Mg3Zn4S5Se2 (space group R3m) by SevenNet-0+D3(BJ) (machine-learned potential) -> average volume per atom 21.6 Å^3/atom
MoN (molybdenum mononitride) (space group P6₃/mmc), +1% uniaxial strain along [0001] by HSE06 -> average volume per atom 9.8 Å^3/atom [experimental value: unstrained MoN (P63mc): volume = 10.01 Å³/atom (diffraction)]
BeHgZn2S4 (space group R3m) by B3LYP -> average volume per atom 20.7 Å^3/atom
Cu8Ga (space group I4/mmm) by SevenNet-l3i5 (machine-learned potential) -> average volume per atom 12.1 Å^3/atom
TiRh5 (space group Cmmm), -1% uniaxial strain along [001] by LDA -> average volume per atom 13.4 Å^3/atom
ordered PbS₀.₅Se₀.₅ (space group I4̄2d) by HSE06 -> average volume per atom 38.1 Å^3/atom
Cd4STe3 (space group Amm2) by Stillinger-Weber (force field) -> average volume per atom 31.5 Å^3/atom
CsCdHgGaSe₄ (space group C2) by SevenNet-0 (machine-learned potential) -> average volume per atom 33.2 Å^3/atom
V4As2CN (space group P-3m1) by PBEsol -> average volume per atom 11.4 Å^3/atom
ZrBiSe (space group C2/m) by PBEsol -> average volume per atom 24.0 Å^3/atom
Sb2Se3 (space group P21/m) by MACE-MPA-0 (machine-learned potential) (remark: doubtful: it relaxed to a cell whose proportions differ from the given one's by over 8%) -> average volume per atom 31.4 Å^3/atom [experimental value: Sb2Se3 (Pnma): volume = 27.09 Å³/atom (diffraction)]
CsZnInF6 (space group P312) by r²SCAN+SOC -> average volume per atom 19.2 Å^3/atom
AuCuSb₂Se₄ (space group I4̄) by SCAN+rVV10 -> average volume per atom 27.9 Å^3/atom
LiAgTe (space group P-6m2) by HSE06 -> average volume per atom 26.1 Å^3/atom
cubic zinc(II) sulfide, +1% uniaxial strain along [110] by WC -> average volume per atom 19.7 Å^3/atom [experimental value: unstrained ZnS (F-43m): volume = 20.51 Å³/atom (diffraction)]
Sr₂OsGa (space group R3m) by SevenNet-l3i5 (machine-learned potential) -> average volume per atom 34.9 Å^3/atom